Compound, Space group, System, experiment, Method, Result
CsCu4As2, "P63/mmc, #194", -, -, r2SCAN+rVV10, net magnetization 0.0 μB/atom
TlBiF8, "P1, #1", -, -, r2SCAN+rVV10, volumetric mass density 5.48 g cm⁻³; energy above the lowest-energy combination of other phases 37 meV atom⁻¹; energy of cohesion 3.18 eV/atom
"MoS2: monolayer MoS2 with 2 O and 2 H added, and 2 S removed, structure a37dbb", -, -, -, our DFT code (PBEsol), energy difference ΔE with respect to the starting configuration -3.02 eV
"HfO2: the (−111) surface of monoclinic HfO2 with 5 F and 1 H added, and 2 O removed, structure 73be28", -, -, -, DFT-r2SCAN, energy difference ΔE with respect to the starting configuration -1.74 eV
Ru(0001) surface with 2 added C and 2 added O (configuration 444731), -, -, -, DFT-r2SCAN, energy difference ΔE with respect to the starting configuration -0.91 eV
LiTlF4, "I41/a, #88", -, -, G₀W₀@r2SCAN, computed G₀W₀ gap 6.02 eV
LiMgH3, "R32, #155", -, -, DFT-HSE06, computed minimum vertical gap between the valence and conduction bands 5.34 eV
Na3ErCl6, "P21/c, #14", -, -, "PET-OMat corrected by r2SCAN+rVV10, by classical dynamics", "log₁₀ D*(Na) (value or upper bound, 600 K, 2% Na vacancies, MD with a DFT-corrected MLIP) -7.06 cm²/s; log Na-ion conductivity (or upper bound) at 600 K with 2% Na vacancies -2.37 log₁₀ of S/cm"
"CuGaSe2 with Zn impurities at 10^18.8 cm⁻³, obtained under growth conditions of T = 650 °C, anion share 1 and Cu share 0.75", -, -, -, VASP (PBEsol), thermal ionisation energy of the acceptor 0.0408 eV; supersaturation (μ − μ_sat) -0.554 eV
TbPdGa2, "Cmcm, #63", -, -, DFT-r2SCAN, enthalpy of formation -0.9 eV/atom
indium monochloride (InCl), "P4/nmm, #129", -, InCl (P213): volume 29.56 Å³/atom (diffraction), r2SCAN+rVV10, average volume per atom 29 A^3/atom
Hf2CS2, "R-3m, #166", (0001) face, -, DFT-r2SCAN, WF 6.3 eV